SnNb2(CP3O12)(PO4)3 [R3] | r²SCANh | calculated least direct gap 3.71 eV | calculated band gap with spin-orbit coupling 3.67 eV | density 3.28 g/cm³ | energy above competing phases 119 meV/atom
CsAg₃Te₂ [C2/m] | HSE06 | calculated least direct gap 1.09 eV | calculated band gap with spin-orbit coupling 0.94 eV
perovskite zinc metagermanate [Pnma] | HSE06 | calculated least direct gap 3.97 eV | calculated band gap with spin-orbit coupling 3.97 eV
MgCd₃Se₄ [Pmn2₁] | HSE06 | calculated least direct gap 2.10 eV
LaAsTe [Pnma] | r²SCANh | calculated least direct gap 0.58 eV | density 6.56 g/cm³ | energy above competing phases -43 meV/atom
Cu₂GaAlS₄ [I-4] | HSE06 | calculated least direct gap 2.65 eV | calculated band gap with spin-orbit coupling 2.65 eV
Gd2ZrO5 [C2/c] | HSE06 | calculated least direct gap 4.72 eV | calculated band gap with spin-orbit coupling 4.71 eV
tin(II) telluride [Pnma] | HSE06 | calculated least direct gap 0.93 eV [lab value: SnTe (Fm-3m): band gap = 0.2 eV]
NaNbN₂ [R-3m] | r2SCAN | calculated least direct gap 1.59 eV
KSbS₂ [C2/c] | HSE06 | calculated least direct gap 2.23 eV | calculated band gap with spin-orbit coupling 2.13 eV [lab value: band gap = 1.67 eV (polycrystal, 300 K, database entry flagged as not calculated)]
Rb₂CuTaS₄ [Fddd] | r2SCAN | calculated least direct gap 2.77 eV
Cu2ZnIn2S5 [Cm] | HSE06 | calculated least direct gap 1.16 eV | calculated band gap with spin-orbit coupling 1.16 eV
CuIn₈(PF₆)₇F₆ [P1] | HSE06 | calculated least direct gap 3.76 eV
Ga₄TeSe₃ [P6₃mc] | HSE06 | calculated least direct gap 1.44 eV
ZrSn₄O₁₀ [P-1] | HSE06 | calculated least direct gap 3.60 eV | calculated band gap with spin-orbit coupling 3.61 eV
K2MgGeTe4 [I-42m] | HSE06 | calculated least direct gap 1.43 eV | calculated band gap with spin-orbit coupling 1.19 eV